r2SCAN run on MoTa2Ti (F-43m) finished: formation energy = 0.01 eV per atom
SevenNet-0 (machine-learned potential) run on Co2NiAl3 (P3m1) finished: Voigt–Reuss–Hill shear modulus = 41.63 GPa, E_Hill = 113.1 GPa, single-crystal elastic constant C11 = 201.7 GPa, single-crystal elastic constant C12 = 119.3 GPa, single-crystal elastic constant C13 = 85.17 GPa, single-crystal elastic constant C33 = 219.9 GPa
r2SCAN run on CLaSi2V2 (P4/mmm), shear strain of +2.4% between the [100] and [001] directions finished: DOS near EF (about ±0.2 eV) = 0.583 states/eV per atom, total energy per atom referenced to zero strain = 3.168 meV per atom, σ_shear = 2.725 GPa
HSE06 run on Al4As3GaP2 (R3m), shear strain of +1.8% between the [11-20] and [0001] directions finished: calculated energy gap = 1.89 eV
GW (G0W0@HSE06) run on Cs2GeCl3Br (I4mm) finished: calculated energy gap = 3.15 eV
HISS+SOC run on Ag2GeHgS2Se2 (Fmm2) finished: calculated minimum vertical band gap = 1.193 eV
LAK run on BaPbCo2O6 (P-6m2), no spin finished: DOS near EF (about ±0.2 eV) = 1.175 states/eV per atom
SCAN run on CaO4Se (I4_1/a) (remark: doubtful) finished: harmonic mean of the directional hole effective masses = 5.941 m_0
PBEsol run on HgS2TeZn2 (I-4m2) finished: calculated minimum vertical band gap = 0.375 eV
PET-OMat-S+D3(BJ) (machine-learned potential) run on AlAsLaP (Cm) finished: formation energy = -0.78 eV per atom
EAM (force field) run on Ni5Co2Ag4 (Cm) finished: bulk modulus B = 127 GPa
r2SCAN run on PbS3Se2Zn4 (Imm2) finished: volume per atom = 23.4 Å3/atom
PBEsol run on wurtz-kesterite Cu2S4SiZn, -4.5% biaxial strain parallel to (001) finished: volume per atom = 16.8 Å3/atom [experiment: unstrained Cu2S4SiZn (Pmn21): volume = 18.26 Å³/atom (296 K, diffraction)]
MACE-MPA-0 (machine-learned potential) run on VAg (P21/m) (remark: doubtful) finished: volume per atom = 15.7 Å3/atom
PBEsol run on Pb5HgS6 (C2/m), -0.8% biaxial strain in the (001) plane finished: total energy per atom referenced to zero strain = 0.800 meV per atom, average of the two in-plane principal stresses (tension taken as positive) = -0.587 GPa
PET-MAD-S 1.6 (machine-learned potential) run on Ag2O4Sc (I4_1/a), +0.75% uniaxial strain parallel to [001] finished: total energy per atom referenced to zero strain = 0.463 meV per atom, axial stress under uniaxial loading (tensile positive) = 1.637 GPa
vdW-DF-C09 run on C10CdMn2O10 (P-1) finished: volume per atom = 13.8 Å3/atom
SevenNet-0 (machine-learned potential) run on SnTi3 (Pm-3m), +0.8% biaxial strain parallel to (001) finished: total energy per atom referenced to zero strain = 0.468 meV per atom, average of the two in-plane principal stresses (tension taken as positive) = 0.512 GPa
r2SCAN run on Cl6In2KLa (R3) (remark: doubtful) finished: CBM effective mass = 6.73 m_0
MS-B86bl run on AsIn4N2Sb (P-4m2) finished: volume per atom = 23.0 Å3/atom
r2SCAN run on InS (I4/mmm), at 1 GPa finished: calculated minimum vertical band gap = 1.469 eV [experiment: InS (β, orthorhombic) at ambient pressure: smallest direct gap = 2.58 eV]
r2SCAN run on BaFeGeO6 (P312) finished: calculated energy gap = 0.00 eV
r2SCAN run on Co2Ni13 (C2/m), in the unit cell of Fe13Co2 finished: average distance from each atom to its closest neighbor = 2.456 Å, average of the 8 shortest interatomic distances from the Ni site = 2.469 Å
r2SCAN run on A15 GeMo3 finished: Voigt–Reuss–Hill shear modulus = 128.3 GPa, E_Hill = 329.1 GPa, single-crystal elastic constant C11 = 461.2 GPa, single-crystal elastic constant C12 = 147.9 GPa, single-crystal elastic constant C44 = 112.3 GPa, ν_VRH = 0.283
HISS run on Cu3Se2 (R32) finished: calculated energy gap = 0.00 eV
RS-DDH run on Cs2Rb2HgSb2 (R-3m), +2% biaxial strain in the (0001) plane, other dimensions held finished: calculated minimum vertical band gap = 1.681 eV
PBEsol run on AsCuLiRb (P2_1/m), +1% biaxial strain parallel to (001) finished: volume per atom = 25.3 Å3/atom
r2SCAN run on AgCu3Zn4 (P4/mmm) finished: volume per atom = 13.2 Å3/atom
rev-vdW-DF2 run on Bi2S2Te (Immm) finished: calculated energy gap = 0.65 eV
optB88-vdW run on B6As (R-3m) finished: volume per atom = 9.3 Å3/atom
PBE0-1/3 run on TeZn (R3m) finished: calculated energy gap = 3.44 eV [experiment: TeZn (F-43m): band gap = 2.39 eV (2 K)]
PET-OMat-S (machine-learned potential) run on Cu3NiS2Se2 (Cmm2) finished: formation energy = -0.15 eV per atom